First-principles data

At the LAK level, tetragonal PtRu2Zr3 [P4/mmm, No. 123] shows a calculated band gap of 0.0 eV.

At the r2SCAN meta-GGA level, orthorhombic Nb3B4 [Immm, No. 71] (+1.5% shear strain between [010] and [100]) shows a calculated band gap of 0.0 eV. Measurements on unstrained Nb3B4 (Immm) find a band gap of 0 eV (metallic, no gap).

According to r2SCAN meta-GGA, orthorhombic C4H6N2S2Ge [Pmmn, No. 59] has a calculated band gap of 3.9 eV.

At the HSE06 hybrid DFT level, Sc8AsP5S2 [Immm] shows a calculated band gap of 0.0 eV.

According to DFT (PBEsol), semseyite (Pb9Sb8S21) (+2.25% shear strain between [100] and [010]) has a calculated band gap of 1.2 eV. As measured, unstrained Pb9Sb8S21 (C2/c) has a band gap of 1.5 eV (powder, diffuse reflectance absorption edge).

At the r2SCAN meta-GGA level, tetragonal ordered Ga0.25Sc0.25In0.5N [I-4m2, No. 119] shows a calculated band gap of 0.6 eV.

At the SCAN0 level, Hg5S2Te3 [I-4m2] shows a calculated band gap of 0.3 eV.

At the N12 level, C4H6N4O3S2 [P-1] (at 2 GPa) shows a calculated band gap of 3.3 eV.

According to TM, monoclinic ordered CrAl0.5In0.5Se3 [Cm, No. 8] (spins ferromagnetic) has a calculated band gap of 0.6 eV.

According to AM05, 4H-germanium has a calculated band gap of 0.0 eV.

According to r2SCAN+SOC, cubic Rh2VMg [Fm-3m, No. 225] has a calculated band gap of 0.0 eV.

According to DFT-LDA, Pt3Au5 [Cmmm] has a calculated band gap of 0.0 eV.

According to DFT-LDA, hexagonal YRbO2 [P63/mmc, No. 194] (at 10 GPa) has a calculated band gap of 3.7 eV.

According to r2SCAN meta-GGA, monoclinic NbBi2RbSe6 [C2/m, No. 12] has a calculated band gap of 0.3 eV.

According to SCAN+rVV10, triclinic C10HgMn2O10 [P-1, No. 2] (+4.5% biaxial strain in the (010) plane, other dimensions held) has a calculated band gap of 3.1 eV.

At the HSE06+D3(BJ) level, orthorhombic ReTa3S6Se2 [Imm2, No. 44] (+1.5% biaxial strain in the (010) plane) shows a calculated band gap of 0.0 eV.

According to DD-RSH-CAM, InNbF8 [Amm2] has a calculated band gap of 9.4 eV.

According to optPBE-vdW, orthorhombic Ga3Co4V [Cmcm, No. 63] (at 10 GPa) has a calculated band gap of 0.0 eV.

According to r2SCAN meta-GGA, ZnAl4As4S [R3m] (-3.6% biaxial strain in the (0001) plane, other dimensions held) has a calculated band gap of 1.5 eV.

According to PBEsol+DMFT, rhombohedral PtPd2CoSe6 [R-3, No. 148] has a calculated band gap of 0.0 eV.

According to TASK, tetragonal Zr4Mg5 [I4/mmm, No. 139] (+1% biaxial strain in the (110) plane) has a calculated band gap of 0.0 eV.

At the OFR2 level, tetragonal Pt4Ba2GeSb3 [P-4m2, No. 115] (+2.4% biaxial strain in the (110) plane) shows a calculated band gap of 0.0 eV.

At the DFT-LDA level, monoclinic HfBaSb2O8 [C2/m, No. 12] (+0.75% biaxial strain in the (001) plane) shows a calculated band gap of 2.5 eV.

According to AM05, trigonal NiRhRu4 [P3m1, No. 156] (at 5 GPa) has a calculated band gap of 0.0 eV.